Simulation summary

| Formula | Symmetry | Method | Remark | Result | experiment |
|---|---|---|---|---|---|
| Mn3CoFe6Ni6 | I4mm, #107 | r2SCAN meta-GGA | - | calculated density 8.074 g/cm^3; mean NN distance 2.485 angstrom; lattice parameter along the a axis 5.000 angstrom; lattice parameter c 14.99 angstrom; mean nearest-neighbour (NN) distance of manganese for a coordination number of 12 2.556 angstrom; mean nearest-neighbour (NN) distance of cobalt for a coordination number of 12 2.541 angstrom | - |
| K2MoOF5 | I4mm, #107 | HSE06 hybrid DFT | - | calculated density 3.002 g/cm^3; mean NN distance 2.104 angstrom; lattice parameter along the a axis 6.046 angstrom; lattice parameter c 8.630 angstrom; mean nearest-neighbour (NN) distance of potassium for a coordination number of 12 3.048 angstrom | - |
| CaPb4Se5 | I4/m, #87 | HSE06 hybrid DFT | - | calculated density 7.275 g/cm^3; mean NN distance 3.016 angstrom; lattice parameter along the a axis 9.700 angstrom; lattice parameter c 6.131 angstrom; mean nearest-neighbour (NN) distance of selenium for a coordination number of 6 3.067 angstrom | - |
| CsRbLi2Cd2Te4 | C222, #21 | HSE06 hybrid DFT | - | calculated density 4.757 g/cm^3; mean NN distance 3.082 angstrom; lattice parameter along the a axis 6.560 angstrom; lattice parameter b 15.70 angstrom; lattice parameter c 6.558 angstrom; mean nearest-neighbour (NN) distance of cesium for a coordination number of 8 3.978 angstrom | - |
| BeCd4SeS4 | P1, #1 | r2SCAN meta-GGA | - | calculated density 4.735 g/cm^3; mean NN distance 2.347 angstrom; lattice parameter along the a axis 5.751 angstrom; lattice parameter b 6.953 angstrom; lattice parameter c 6.996 angstrom; average distance from Se to the nearest atom 2.284 angstrom | - |
| Pb4CdS2Te3 | Cm, #8 | r2SCAN meta-GGA | - | calculated density 7.488 g/cm^3; mean NN distance 2.896 angstrom; lattice parameter along the a axis 14.98 angstrom; lattice parameter b 4.340 angstrom; lattice parameter c 10.64 angstrom; cell angle beta (conventional cell) 117.1 deg | - |
| YBiV2O8 | I-4m2, #119 | HSE06 hybrid DFT | - | calculated density 5.303 g/cm^3; mean NN distance 1.810 angstrom; lattice parameter along the a axis 7.218 angstrom; lattice parameter c 6.343 angstrom; mean nearest-neighbour (NN) distance of bismuth for a coordination number of 8 2.430 angstrom; mean nearest-neighbour (NN) distance of yttrium for a coordination number of 8 2.386 angstrom | - |
| Zn7S3Te3Se | Cm | r2SCAN meta-GGA | - | calculated density 5.102 g/cm^3; mean NN distance 2.422 angstrom; lattice parameter along the a axis 29.13 angstrom; lattice parameter b 4.066 angstrom; lattice parameter c 5.691 angstrom; cell angle beta (conventional cell) 101.3 deg | - |
| Al4As3P | Pm-3m, #221 | r2SCAN meta-GGA | - | calculated density 4.281 g/cm^3; mean NN distance 2.603 angstrom; lattice parameter along the a axis 5.206 angstrom; mean nearest-neighbour (NN) distance of arsenic for a coordination number of 6 2.603 angstrom; mean nearest-neighbour (NN) distance of phosphorus for a coordination number of 6 2.603 angstrom | - |
| Rb2PtC6N6 | P-31m, #162 | DFT (PBEsol) | - | calculated density 2.493 g/cm^3; mean NN distance 1.466 angstrom; lattice parameter along the a axis 7.729 angstrom; lattice parameter c 6.724 angstrom; mean nearest-neighbour (NN) distance of rubidium for a coordination number of 6 2.989 angstrom | - |
| Hf4ZrTiS2Se10 | P1, #1 | HSE06+D3 | - | calculated density 6.397 g/cm^3; mean NN distance 2.580 angstrom; lattice parameter along the a axis 7.259 angstrom; lattice parameter b 7.384 angstrom; lattice parameter c 9.686 angstrom; mean nearest-neighbour (NN) distance of titanium for a coordination number of 6 2.572 angstrom | - |
| Zn3Cd3S2SeTe3 | Cm | HSE06 hybrid DFT | - | calculated density 5.304 g/cm^3; mean NN distance 2.526 angstrom; lattice parameter along the a axis 14.21 angstrom; lattice parameter b 4.269 angstrom; lattice parameter c 12.07 angstrom; cell angle beta (conventional cell) 115.1 deg | - |
| Ni5Al3 | Cmmm | DFT (PBEsol) | - | calculated density 6.870 g/cm^3; mean NN distance 2.426 angstrom; lattice parameter along the a axis 6.564 angstrom; lattice parameter b 7.397 angstrom; lattice parameter c 3.727 angstrom; mean nearest-neighbour (NN) distance of nickel for a coordination number of 8 2.483 angstrom | density = 6.7 g/cm³ |
| Ti5Cu2Ni | I4/mmm, #139 | r2SCAN meta-GGA | - | calculated density 6.076 g/cm^3; mean NN distance 2.662 angstrom; lattice parameter along the a axis 6.186 angstrom; lattice parameter c 6.073 angstrom; mean nearest-neighbour (NN) distance of nickel for a coordination number of 8 2.662 angstrom; mean nearest-neighbour (NN) distance of copper for a coordination number of 8 2.662 angstrom | - |
| Mn8CoNi3Al4 | P-43m | DFT (PBEsol) | doubtful | calculated density 7.074 g/cm^3; mean NN distance 2.455 angstrom; lattice parameter along the a axis 5.684 angstrom; mean nearest-neighbour (NN) distance of cobalt for a coordination number of 8 2.453 angstrom; mean nearest-neighbour (NN) distance of nickel for a coordination number of 8 2.464 angstrom | - |
| TiTaSe4 | C2/m, #12 | DFT (PBEsol) | - | calculated density 6.355 g/cm^3; mean NN distance 2.483 angstrom; lattice parameter along the a axis 15.14 angstrom; lattice parameter b 5.075 angstrom; lattice parameter c 7.837 angstrom; cell angle beta (conventional cell) 109.0 deg | - |
| MoWVReTe8 | Cm, #8 | r²SCAN+rVV10 | - | calculated density 8.326 g/cm^3; mean NN distance 2.701 angstrom; lattice parameter along the a axis 28.94 angstrom; lattice parameter b 3.534 angstrom; lattice parameter c 6.136 angstrom; cell angle beta (conventional cell) 102.2 deg | - |
| Yb2GdIn3 | P-3m1, #164 | DFT (PBEsol) | - | calculated density 9.016 g/cm^3; mean NN distance 3.217 angstrom; lattice parameter along the a axis 5.279 angstrom; lattice parameter c 6.471 angstrom; mean nearest-neighbour (NN) distance of ytterbium for a coordination number of 8 3.235 angstrom; mean nearest-neighbour (NN) distance of gadolinium for a coordination number of 8 3.232 angstrom | - |
| CsRbVF2Br4 | I-4m2, #119 | HSE06 hybrid DFT | - | calculated density 3.506 g/cm^3; mean NN distance 2.530 angstrom; lattice parameter along the a axis 7.747 angstrom; lattice parameter c 9.893 angstrom; mean nearest-neighbour (NN) distance of rubidium for a coordination number of 12 3.777 angstrom; mean nearest-neighbour (NN) distance of cesium for a coordination number of 12 3.777 angstrom | - |
| TiNi2Pd | P4/mmm, #123 | r2SCAN meta-GGA | - | calculated density 8.954 g/cm^3; mean NN distance 2.605 angstrom; mean nearest-neighbour (NN) distance of palladium for a coordination number of 12 2.612 angstrom; mean nearest-neighbour (NN) distance of nickel for a coordination number of 12 2.612 angstrom | - |
| InGa4P3NSb | Cm, #8 | r2SCAN meta-GGA | - | calculated density 5.010 g/cm^3; mean NN distance 2.250 angstrom; lattice parameter along the a axis 12.77 angstrom; lattice parameter b 3.899 angstrom; lattice parameter c 9.521 angstrom; cell angle beta (conventional cell) 119.5 deg | - |
| Nb3VMo2Si2 | Pmm2, #25 | r2SCAN meta-GGA | - | calculated density 7.867 g/cm^3; mean NN distance 2.535 angstrom; lattice parameter along the a axis 4.970 angstrom; lattice parameter b 4.992 angstrom; lattice parameter c 4.915 angstrom; mean nearest-neighbour (NN) distance of vanadium for a coordination number of 14 2.880 angstrom | - |
| In2BiSe2S2 | Imma, #74 | r2SCAN meta-GGA | - | calculated density 5.665 g/cm^3; mean NN distance 2.676 angstrom; lattice parameter along the a axis 8.164 angstrom; lattice parameter b 8.250 angstrom; lattice parameter c 11.50 angstrom; mean nearest-neighbour (NN) distance of sulfur for a coordination number of 4 2.725 angstrom | - |
| Pd7PtSn | Fmm2, #42 | r2SCAN meta-GGA | - | calculated density 12.63 g/cm^3; mean NN distance 2.778 angstrom; lattice parameter along the a axis 3.987 angstrom; lattice parameter b 11.71 angstrom; lattice parameter c 11.93 angstrom; mean nearest-neighbour (NN) distance of palladium for a coordination number of 12 2.796 angstrom | - |
| LaGaAl2O6 | P-1 | HSE06 hybrid DFT | - | calculated density 4.856 g/cm^3; mean NN distance 1.864 angstrom; lattice parameter along the a axis 6.481 angstrom; lattice parameter b 6.617 angstrom; lattice parameter c 7.246 angstrom; mean nearest-neighbour (NN) distance of lanthanum for a coordination number of 7 2.501 angstrom | - |
| NaCuZnSnS4 | I-4, #82 | DFT (PBEsol) | - | calculated density 3.808 g/cm^3; mean NN distance 2.358 angstrom; lattice parameter along the a axis 5.490 angstrom; lattice parameter c 11.54 angstrom; mean nearest-neighbour (NN) distance of sodium for a coordination number of 4 2.621 angstrom; mean nearest-neighbour (NN) distance of copper for a coordination number of 4 2.290 angstrom | - |
| SrPd3CuAg | P63/mmc, #194 | r2SCAN meta-GGA | - | calculated density 8.569 g/cm^3; mean NN distance 2.751 angstrom; lattice parameter along the a axis 5.493 angstrom; lattice parameter c 8.578 angstrom; mean nearest-neighbour (NN) distance of copper for a coordination number of 6 2.667 angstrom; mean nearest-neighbour (NN) distance of silver for a coordination number of 6 2.667 angstrom | - |
| PtCo2CuRuAl5 | Cm | r2SCAN meta-GGA | - | calculated density 7.344 g/cm^3; mean NN distance 2.442 angstrom; lattice parameter along the a axis 12.01 angstrom; lattice parameter b 4.008 angstrom; lattice parameter c 6.869 angstrom; cell angle beta (conventional cell) 123.1 deg | - |
| Hf6Ga2N | Fm-3m, #225 | r2SCAN meta-GGA | - | calculated density 12.43 g/cm^3; mean NN distance 2.406 angstrom; lattice parameter along the a axis 8.683 angstrom; mean nearest-neighbour (NN) distance of gallium for a coordination number of 12 3.070 angstrom | - |
| cubic barium metastannate | Pm-3m, #221 | HSE06 hybrid DFT | - | calculated density 7.197 g/cm^3; mean NN distance 2.233 angstrom; lattice parameter along the a axis 4.124 angstrom; mean nearest-neighbour (NN) distance of tin for a coordination number of 6 2.062 angstrom | density = 7.24 g/cm³ (cubic, 298 K), a = 4.118 Å (powder X-ray diffraction) |
| Hf3ZrZn2In5 | Pm, #6 | r2SCAN meta-GGA | - | calculated density 9.813 g/cm^3; mean NN distance 2.803 angstrom; lattice parameter along the a axis 7.496 angstrom; lattice parameter b 3.164 angstrom; lattice parameter c 9.536 angstrom; cell angle beta (conventional cell) 94.90 deg | - |
| Al2InAs3 | Cmc21, #36 | HSE06 hybrid DFT | - | calculated density 4.433 g/cm^3; mean NN distance 2.486 angstrom; lattice parameter along the a axis 12.31 angstrom; lattice parameter b 7.109 angstrom; lattice parameter c 6.741 angstrom; mean nearest-neighbour (NN) distance of indium for a coordination number of 4 2.640 angstrom | - |